| Compound | Space group | Case | Functional | Remark | Result | experimental value |
|---|---|---|---|---|---|---|
| Ni4Pd3Pt | I4/mmm | - | vdW-DF-cx | - | D(E) averaged from about 0.2 eV below to about 0.2 eV above EF 1.572 states/eV per atom; spin polarization P close to the Fermi level -70.29 %; maximum site-projected spin moment 0.762 μB | - |
| ZnTa4In5 | P4/mmm | on the lattice of ZnZr4In5 | PBEsol | - | D(E) averaged from about 0.2 eV below to about 0.2 eV above EF 0.745 states/eV per atom | - |
| Al4NP2Sb | P3m1 | fixed Ga4NP2Sb cell | PBEsol | - | D(E) averaged from about 0.2 eV below to about 0.2 eV above EF 0.147 states/eV per atom | - |
| ScGe2 | Cmcm | - | rev-vdW-DF2 | - | D(E) averaged from about 0.2 eV below to about 0.2 eV above EF 0.406 states/eV per atom | - |
| TiZrSi3 | Cmmm | - | HSE03 | - | D(E) averaged from about 0.2 eV below to about 0.2 eV above EF 0.409 states/eV per atom | - |
| D022 vanadium trialuminide | - | (110) in-plane biaxial strain of +1% | TPSS | - | D(E) averaged from about 0.2 eV below to about 0.2 eV above EF 0.242 states/eV per atom; mean Fermi speed 1.981 10⁵ m/s; ΔE vs. the undeformed cell 2.850 meV/atom; average in-plane stress (σxx + σyy)/2 (tensile > 0) 3.219 GPa | - |
| Tl2TaTi3C2 | P3m1 | pressure: 1.5 GPa | optB86b-vdW | - | D(E) averaged from about 0.2 eV below to about 0.2 eV above EF 0.383 states/eV per atom | - |
| Ti6O | P-31m | +2% uniaxial strain along [0001], other dimensions held | WC | - | D(E) averaged from about 0.2 eV below to about 0.2 eV above EF 0.818 states/eV per atom | - |
| AgCo | P3m1 | - | optB88-vdW | - | D(E) averaged from about 0.2 eV below to about 0.2 eV above EF 0.598 states/eV per atom; mean Fermi speed 4.613 10⁵ m/s; spin polarization P close to the Fermi level -49.90 %; maximum site-projected spin moment 1.650 μB | - |
| Cu3Au-type Pt3V | - | (001) in-plane biaxial strain of +3% | r2SCAN-L | - | D(E) averaged from about 0.2 eV below to about 0.2 eV above EF 1.112 states/eV per atom; spin polarization P close to the Fermi level 65.80 %; maximum site-projected spin moment 1.596 μB; ΔE vs. the undeformed cell 22.15 meV/atom; average in-plane stress (σxx + σyy)/2 (tensile > 0) 7.722 GPa | unstrained Pt3V (phase not stated): ordered moment 1 μB (for V, 1.7 K, atomically ordered) |
| VHf2SeS5 | Cm | at 1 GPa | r2SCAN+rVV10 | - | D(E) averaged from about 0.2 eV below to about 0.2 eV above EF 0.192 states/eV per atom; spin polarization P close to the Fermi level 89.30 %; maximum site-projected spin moment 1.191 μB | - |
| RuLuSr2O6 | P4/mmm | - | MVS | not the ground state | D(E) averaged from about 0.2 eV below to about 0.2 eV above EF 0.199 states/eV per atom; maximum site-projected spin moment 2.136 μB | RuLuSr2O6 (P21/c): ordered moment 2.1 μB (powder, for Ru, neutron diffraction) |
| ordered NiWSi1.5Ge0.5 | P4mm | - | r2SCAN+SOC | - | D(E) averaged from about 0.2 eV below to about 0.2 eV above EF 0.684 states/eV per atom | - |
| FeMnNbSc | P42/mmc | ε_biax = +4.5% in the (001) plane, all other strains zero | r²SCAN | - | D(E) averaged from about 0.2 eV below to about 0.2 eV above EF 0.888 states/eV per atom; spin polarization P close to the Fermi level -27.20 %; maximum site-projected spin moment 3.498 μB | - |
| ordered V2In0.5Al0.5C | P-6m2 | - | PBEsol | - | D(E) averaged from about 0.2 eV below to about 0.2 eV above EF 0.590 states/eV per atom | - |
| CuTiSc2 | P4/mmm | under uniaxial strain of -0.5% in the [001] direction | r²SCAN | - | D(E) averaged from about 0.2 eV below to about 0.2 eV above EF 1.142 states/eV per atom; mean Fermi speed 2.417 10⁵ m/s; ΔE vs. the undeformed cell 0.208 meV/atom; axial stress under uniaxial loading (tensile positive) -0.306 GPa | - |
| In2AuIrCd4 | P-6m2 | - | PBEsol | - | D(E) averaged from about 0.2 eV below to about 0.2 eV above EF 0.253 states/eV per atom | - |
| RhCo4 | I4/m | - | LDA | - | D(E) averaged from about 0.2 eV below to about 0.2 eV above EF 1.345 states/eV per atom; spin polarization P close to the Fermi level -45.63 %; maximum site-projected spin moment 1.729 μB | - |
| V3GaC | Pm-3m | on the lattice of Ti3GaC | r²SCAN | - | D(E) averaged from about 0.2 eV below to about 0.2 eV above EF 0.727 states/eV per atom; spin polarization P close to the Fermi level 39.46 %; G_Hill 93.24 GPa; Young's modulus E in the Hill approximation 204.9 GPa; elastic stiffness c11 244.0 GPa; elastic stiffness c12 5.77 GPa | - |
| Ga2Ir2Ca | P4/mbm | - | vdW-DF2 | - | D(E) averaged from about 0.2 eV below to about 0.2 eV above EF 0.288 states/eV per atom | - |
| CrMnPt6 | P4/mmm | +2% biaxial strain in the (110) plane | PBEsol+SOC | - | D(E) averaged from about 0.2 eV below to about 0.2 eV above EF 1.169 states/eV per atom; maximum site-projected spin moment 3.772 μB; highest atom-resolved orbital moment mL in absolute value 0.181 μB | - |
| Co3PtCu | R3m | at 2.5 GPa | r²SCAN | - | D(E) averaged from about 0.2 eV below to about 0.2 eV above EF 0.684 states/eV per atom; spin polarization P close to the Fermi level -59.48 %; maximum site-projected spin moment 1.987 μB | - |
| Pb3SnMn2 | Fmm2 | (001) in-plane biaxial strain of -1.2% | r²SCAN | - | D(E) averaged from about 0.2 eV below to about 0.2 eV above EF 0.702 states/eV per atom; spin polarization P close to the Fermi level -35.02 %; maximum site-projected spin moment 3.591 μB | - |
| Pt3Ta | Pm-3m | (110) in-plane biaxial strain of +1% | WC | - | D(E) averaged from about 0.2 eV below to about 0.2 eV above EF 1.273 states/eV per atom; mean Fermi speed 2.523 10⁵ m/s; ΔE vs. the undeformed cell 3.582 meV/atom; average in-plane stress (σxx + σyy)/2 (tensile > 0) 3.789 GPa | - |